Calculations on BaSnZrTiO6 in P4mm, No. 99 (-0.75% (001) biaxial strain) with DFT (r2SCAN) yield a V/N of 14.0 A^3/atom.

Calculations on NaCl-type CrC ((001)-plane biaxial strain: -3%, cell clamped out of plane) with DFT-PBEsol yield a mean nearest-neighbour (NN) spacing of 1.956 angstrom, a shortest bond length from C to its first coordination sphere of 1.956 angstrom and a maximum first-shell C–neighbour separation r_max of 2.016 angstrom.

With EAM (force field), we obtain for Ni5Cu7 in P3m1 a C44 of 46.10 GPa, a Poisson's ratio (Voigt–Reuss–Hill average) of 0.329, a longitudinal sound velocity v_l (polycrystalline) of 5.135 km/s, a v_t (polycrystal) of 2.595 km/s and a Debye temperature from elastic constants of 383.2 K.

With DFT (r2SCAN), we obtain for Zr3CN2 in P-3m1, No. 164 a V/N of 12.4 A^3/atom.

Calculations on VCoSb in F-43m (spins tetrahedral) with hybrid DFT (HSE06) (remark: doubtful) yield a relative energy (FM start = 0) of 119.1 meV per V atom.

Calculations on C6H14Cl2N2O2Zn in P-1, No. 2 with RS-DDH yield a calculated energy band gap of 7.65 eV.

Calculations on Hg2Mg3Se3Te2 in Cm, No. 8 with MACE-MPA-0 (machine-learned potential) (remark: without LO-TO splitting) yield a highest Γ-point phonon frequency of 269 cm⁻¹.

As measured, CO2 (dry ice, Pa-3) at ambient pressure has a density of 1560 kg/m³, or 1.56 g/cm³. Calculations on CO2 in R-3c, No. 167 (external pressure of 2 GPa) with HSE06+D3 yield a unit cell dimension a of 9.537 angstrom, a unit-cell edge length c of 11.77 angstrom, a D_calc of 1.891 g/cm3, a mean nearest-neighbour (NN) spacing of 1.161 angstrom, a shortest bond length from C to its first coordination sphere of 1.161 angstrom and a maximum first-shell C–neighbour separation r_max of 1.161 angstrom.

With DFT-PBEsol, we obtain for In2AsP in P1 a V/N of 26.8 A^3/atom.

With PET-OMat-S (machine-learned potential), we obtain for SrAg2SnS3Se in P1, No. 1 (uniaxial [010] strain of -1.5%) a V/N of 25.5 A^3/atom.

With SG4, we obtain for HfZrSi4C6 in Cm a median optical transition energy of 4.267 eV.

With PBEsol+DMFT, we obtain for PdAgCuO4 in Imma, No. 74 a largest long-lived d-shell local moment in the paramagnetic state of 0.449 μ_B, a largest equal-time local magnetic moment of any d shell of 1.137 μ_B and a QP mass enhancement of 1.929.

With N12-SX, we obtain for In3Al3As2Sb4 in P3m1 a V/N of 29.9 A^3/atom.

Calculations on BaSrP2O6 in Cm, No. 8 with MACE-MPA-0 (machine-learned potential) yield an enthalpy of formation of -2.53 eV per atom.

With DFT-PBEsol, we obtain for CuPdSn6 in R-3, No. 148 a D_calc of 7.847 g/cm3, a mean nearest-neighbour (NN) spacing of 2.624 angstrom, a unit cell dimension a of 6.351 angstrom, a unit-cell edge length c of 16.04 angstrom and an average Pd-site bond length (6 nearest neighbors) of 2.662 angstrom.

Calculations on B2AsP in P-4m2, No. 115 with DFT (LDA) yield a harmonic average of the effective mass of holes over crystal directions of 0.266 m_0.

With PBEsol+DMFT, we obtain for CaRhC in P42/mmc a largest long-lived d-shell local moment in the paramagnetic state of 0.047 μ_B, a largest equal-time local magnetic moment of any d shell of 1.144 μ_B and a QP mass enhancement of 1.042.

In the lab, HfSi (Pnma) shows a volume of 16.97 Å³/atom (diffraction). With DFT (r2SCAN), we obtain for FeB-type HfSi in Pnma a V/N of 16.9 A^3/atom.

Calculations on SrZn5Te6 in C2/m with DFT (r2SCAN) yield an electron effective mass of 0.44 m_0.

Measurements on unstrained Bi2WO6 (Pca21) find a volume of 13.55 Å³/atom (diffraction). With hybrid DFT (HSE06), we obtain for Bi2WO6 in Aea2, No. 41 (+1% (100) biaxial strain) a V/N of 14.3 A^3/atom.

Calculations on Fe2Pt in P-3m1 with r²SCAN-L yield an electronic density of states near the Fermi level (within about 0.2 eV) of 1.089 states/eV per atom, a spin polarization near the Fermi level of -74.60 % and a highest spin magnetic moment among all atomic sites of 2.983 μ_B.

Calculations on PtAu2Ni4 in Cmmm, No. 65 with DFT-PBEsol yield an enthalpy of formation of 0.07 eV per atom.

Calculations on RhMnNi2Se8 in C2/m, No. 12 with hybrid DFT (HSE06) (remark: not the ground state) yield a calculated energy band gap of 0.00 eV.

With DFT (LDA), we obtain for C6H21BN3P in Cc, No. 9 (remark: doubtful: it includes the strain energy of another functional's geometry) an enthalpy of formation of -0.25 eV per atom.